Computed values

compound & symmetry & case & method & remark & result & expt. \\
\hline
TiTaNb$_{2}$N$_{4}$ & P4/mmm & - & PBE & - & electronic DOS in a window of about ±0.2 eV centered on the Fermi energy 0.451 states/eV per atom & - \\
Pb$_{2}$ZrNbO$_{6}$ & P4/mmm & -2.25% [001] uniaxial strain & PBE & - & electronic DOS in a window of about ±0.2 eV centered on the Fermi energy 0.363 states/eV per atom; applied uniaxial stress (σ > 0 for tension) -5.872 GPa & - \\
ZrGeSi$_{2}$O$_{8}$ & R3m & - & PBE & - & atomic volume 21.4 Å³ per atom & - \\
Cd$_{2}$ZnSe$_{3}$ & P3m1 & - & Stillinger-Weber (force field) & - & atomic volume 25.9 Å³ per atom & - \\
wurtzite GaN & - & - & PBE & - & average ε$_{∞}$ 5.637; mean long-wavelength refractive index 2.374; birefringence (n$_{e}$ − n$_{o}$) 0.038 & electronic permittivity 5.4 (wurtzite), refractive index 2.33 \\
K2AuFeH6 & P4/mmm & - & PET-OMat-S (machine-learned potential) & - & stiffness matrix element C44 19.78 GPa; Poisson's ratio ν$_{H}$ in the Hill approximation 0.213; polycrystalline P-wave velocity 3.933 km s⁻¹; transverse sound velocity v$_{t}$ of the polycrystalline aggregate 2.374 km s⁻¹; elastic Debye temperature θ$_{D}$ 337.3 K & - \\
LiFeSbO$_{4}$ & Imma & - & PBE+U & - & magnetization M 0.00 μB/atom & - \\
ZrPd$_{3}$Si$_{3}$Ge & Pm & - & PBE & - & atomic volume 16.2 Å³ per atom & - \\
HfTiVN$_{3}$ & I4mm & (001)-plane biaxial strain: +2.4% & MACE-MPA-0 (machine-learned potential) & - & strain-induced change in total energy 17.41 meV per atom; average in-plane stress (tensile positive) 10.57 GPa & - \\
Ca$_{2}$GaTaN$_{4}$ & P4mm & - & PBEsol & doubtful & electron effective mass 0.38 m_e & - \\
GeSi2O6 & C222 & - & PBEsol & doubtful & directionally averaged hole effective mass (harmonic mean) 2.992 m_e & - \\
ordered W$_{0.75}$Mo$_{0.25}$O$_{3}$ & I4mm & (001)-plane biaxial strain: +2.4% & PBEsol & - & average in-plane stress (tensile positive) 10.79 GPa & - \\
In$_{4}$O$_{4}$SSe & Pmmm & (001)-plane biaxial strain: -1% & PET-MAD-S 1.6 (machine-learned potential) & - & strain-induced change in total energy 2.404 meV per atom; average in-plane stress (tensile positive) -2.234 GPa & - \\
HfCoIrSi$_{2}$ & Cmme & - & SCAN & - & electronic DOS in a window of about ±0.2 eV centered on the Fermi energy 0.339 states/eV per atom; spin polarisation in the vicinity of the Fermi level 3.37 %; largest atomic spin magnetic moment 0.488 μB & - \\
MgPt & Pm$\bar{3}$m & - & PBE & doubtful: it includes the strain energy of another functional's geometry & E$_{form}$ -0.81 eV/atom & MgPt (P213): formation enthalpy -157 kJ/mol (give or take 0.022, at 298 K, by solution calorimetry) \\
stannite Cu$_{2}$MnSnS$_{4}$ & I$\bar{4}$2m & (001)-plane biaxial strain: +0.75% & PBEsol & - & out-of-plane strain ε$_{⊥}$ for the (001) orientation -0.996 % & - \\